Formula  Symmetry  Case  Theory  Result  experiment
BiSbSTe2  -  ultrathin sheet, biaxial strain ε∥ = -1%  HSE06  electron affinity (EA) 4.17 eV  -
OsFeSb3As  #6  +1.5% axial strain in the [010] direction  PBEsol  longest As–neighbour distance in the first coordination sphere 2.780 Å; mean transverse normal strain -0.277 %  -
GdNi12B6  #166  -  PBE+U  lattice parameter along the a axis 9.489 Å; cell length c 7.380 Å  -
ordered Ge0.5Si0.5O2  #65  -1.2% axial strain in the [100] direction  PBEsol  εs 12.3  -
RuIrNi2Si8  P4/mmm  -  PBE  density 6.115 g/cm^3; mean nearest-neighbor separation 2.384 Å; lattice parameter along the a axis 5.551 Å; cell length c 5.599 Å; mean distance between the iridium site and the 8 closest atoms 2.467 Å  -
ordered CdS0.5Se0.25Te0.25  #8  +3% axial strain in the [010] direction  SevenNet-0 (machine-learned potential)  strain energy 2.612 meV/atom; uniaxial stress σ (positive in tension) 0.946 GPa  -
B2 YAu  Pm-3m  -  r2SCAN  volume per atom 23.0 Å³ per atom  volume = 22.54 Å³/atom (diffraction)
Co3PdSi4  #146  -  PBE  volume per atom 11.7 Å³ per atom  -